DFT results

At the PBEsol+DMFT level, Mn3Pd2Ni (space group Imma, #74) shows a calculated band gap of 0.00 eV.
According to PBEsol+D3(BJ), tetradymite (Bi2Te2S) (space group R-3m) has a cell volume per atom of 29.5 A^3/atom. In the lab, Bi2Te2S (R-3m) shows a volume of 32.29 Å³/atom (diffraction).
According to DFT-r2SCAN, CuCoSnSe4 (space group Imma, #74) (+3% biaxial strain in (001), no Poisson relaxation) has a total energy per atom referenced to zero strain of 18.64 meV atom⁻¹ and a direction-averaged in-plane stress σip (positive for tension) of 4.405 GPa.
At the r2SCAN+D3(BJ) level, CuInBr4 (space group C2/m, #12) (under biaxial strain of +2.4% in the (100) plane) shows a calculated minimum direct energy gap of 0.714 eV.
According to rVV10, C18H10O4 (space group P-1, #2) (remark: doubtful) has an electron effective mass of 1.51 m_0.
At the MACE-MPA-0 (machine-learned potential) level, In5P2N2Sb (space group C2, #5) shows a lowest zone-centre optic mode frequency (negative when imaginary) of 59.32 1/cm.
According to HSE06+D3(BJ), N2S3O (space group Cc, #9) has a calculated minimum direct energy gap of 3.196 eV.
According to SevenNet-0 (machine-learned potential), zirconium dodecaboride (ZrB12) (space group Fm-3m, #225) has a cell volume per atom of 7.8 A^3/atom. In experiments on it, the volume is 7.82 Å³/atom (293 K, diffraction).
At the DFT-PBEsol level, WTi2IrO8 (space group Cmm2, #35) (uniaxial strain ∥ [001]: +0.75%) shows a cell volume per atom of 10.7 A^3/atom.
According to rev-vdW-DF2, NbWS5 (space group P21/m, #11) has a calculated band gap of 0.00 eV.
According to DFT-HSE06, Ir3Se2Te4 (space group C2/m) (-1.5% uniaxial strain along [100]) has a calculated band gap of 0.00 eV.
According to LDA (VWN), HfAlGe (space group Cmcm, #63) (under biaxial strain of +0.75% in the (001) plane) has a near-Fermi-level density of states (DOS, window half-width ≈ 0.2 eV) of 0.426 states/eV per atom.
At the BEEF-vdW level, Ag3LaZr2 (space group P4/mmm, #123) shows a cell volume per atom of 23.1 A^3/atom.
According to optPBE-vdW, VNbTaO6 (space group P42nm) (spins alternating (001) planes) (remark: doubtful: it includes the strain energy of another functional's geometry) has a total energy referenced to the ferromagnetically initialised calculation of -6.23 meV per V atom.
According to DFT-PBEsol, Ba2ScTaO6 (space group P4/mmm, #123) (uniaxial strain ∥ [001]: -1.5%) has a cell volume per atom of 13.7 A^3/atom.
According to mBEEF, Co2PdSiO4 (space group Fmm2, #42) (under biaxial strain of +3% in the (001) plane) has a maximum local spin moment of 2.532 μB, a total energy per atom referenced to zero strain of 8.235 meV atom⁻¹ and a direction-averaged in-plane stress σip (positive for tension) of 4.104 GPa.
At the DFT-r2SCAN level, Ge2SnTe4 (space group C2/m, #12) shows a cell volume per atom of 30.4 A^3/atom.
According to DFT-r2SCAN, BaSrNH (space group Cm, #8) (under biaxial strain of -2% in the (010) plane) has a cell volume per atom of 20.6 A^3/atom.
According to DFT-HSE06, Si3H12AlN (space group R3m, #160) (remark: doubtful) has a reciprocal of the direction-averaged inverse hole effective mass of 2.296 m_0.
At the HSE12 level, CsAuSe2 (space group P4/mbm, #127) (under 0.5 GPa) shows a calculated minimum direct energy gap of 2.445 eV.
According to DFT-r2SCAN, Li7Cu (space group Cmmm, #65) has a lowest zone-centre optic mode frequency (negative when imaginary) of 65.52 1/cm.
According to MACE-MPA-0 (machine-learned potential), MgMn2SSe2 (space group Imm2, #44) (cell parameters taken from MgZn2SSe2) has a G_VRH of 9.21 GPa, an E_VRH of 26.22 GPa, a Poisson's ratio (Hill) of 0.423, a polycrystalline P-wave velocity of 4.276 km/s, a shear sound speed (polycrystalline) of 1.558 km/s and a θD from the mean sound velocity of 183.5 K.
According to PET-MAD-S 1.6 (machine-learned potential), BePb3S4 (space group P-43m) has a lowest zone-centre optic mode frequency (negative when imaginary) of 35.32 1/cm.
At the DFT-HSE06 level, Sr4SeTe3 (space group Cmmm, #65) (uniaxial strain ∥ [100]: -1.2%) shows a calculated minimum direct energy gap of 2.506 eV, a reciprocal of the direction-averaged inverse hole effective mass of 0.377 m_0, a total energy per atom referenced to zero strain of 0.676 meV atom⁻¹ and a σ_uniaxial (tensile > 0) of -0.624 GPa.